Calculated properties

Formula  Symmetry  System  measured  Theory  V/N [Å^3/atom]
CuNiSn4  R-3m  -  -  r²SCAN+rVV10  20.7
chalcopyrite ZnGeAs2  I-42d  -  volume = 22.40 Å³/atom (diffraction)  PET-OMat-S (machine-learned potential)  23.5
Al1 Ba1 Ni1 Pd1  R3m  -  -  r²SCAN+rVV10  22.3
Cu3 Nb1  I4/mmm  -  -  DFT-PBEsol  12.9
N1 O1 S2  P1̄  at 4 GPa  -  r²SCAN+D3(BJ)  15.2
Al2 Bi3 Ga3 Sb2  C2  +1.6% biaxial strain in the (001) plane  -  DFT-r2SCAN  31.5
Sc1 Zn2 Zr1  Amm2  -  -  DFT-PBEsol  18.3
Ba1 Pb2 Sn1 Te4  P2/m  -  -  DFT-HSE06  36.4
Pt5 Ta1  Cmmm  at 4 GPa  -  DFT-r2SCAN  15.3
Nb1 Pt3  I4/mmm  -  Nb1 Pt3 (P21/m): volume = 15.35 Å³/atom (diffraction)  PET-OMat-S (machine-learned potential)  16.0
In1 Lu2 O6 Sn3  C2/m  -1% biaxial strain in the (010) plane  -  HSEsol+SOC  15.8
wurtzite mercuric telluride  P6₃mc  -  HgTe (F-43m): volume = 33.50 Å³/atom (diffraction)  r²SCAN+rVV10  34.8
wurtzite mercuric sulfide  P6₃mc  -  HgS (F-43m): volume = 25.05 Å³/atom (diffraction)  PET-MAD-S 1.6+D3(BJ) (machine-learned potential)  25.7
InAl3N3As  R3m  -  -  PET-OMat-S (machine-learned potential)  14.6
Cd2 Se1 Te3 Zn2  R3m  -  -  PET-OMAD-S (machine-learned potential)  29.6
LaNiON  Pmmm  -  -  HSE03  13.0
Sr6S5Se  C2/m  +0.75% biaxial strain in the (001) plane  -  DFT-PBEsol  27.3
cesium lead tribromide (CsPbBr₃)  I4/mcm  -  CsPbBr3 (Pnma): volume = 39.83 Å³/atom (diffraction)  MACE-MPA-0 (machine-learned potential)  42.3
Pb1 S1 Te3 Zn3  R3m  -  -  DFT (LDA)  28.0
boron nitride (BN)  P6̄m2  at 4.5 GPa  BN (F-43m) at ambient pressure: volume = 5.91 Å³/atom (diffraction)  optB86b-vdW  8.1
Ga3 In1 P2 Sb2  C2  -  -  DFT-r2SCAN  25.5
Ga2 Rh3 Zn1  P4/mmm  -  -  DFT-r2SCAN  13.4
Ca1 Ge2 O5  P1̄  +2% biaxial strain in the (100) plane  unstrained Ca1 Ge2 O5 (P-1): volume = 11.35 Å³/atom (diffraction)  r²SCAN+D3(BJ)-ATM  11.6
lanthanum scandate (LaScO₃)  R3c  -  LaScO3 (Pnma): volume = 13.31 Å³/atom (diffraction)  SOGGA  13.1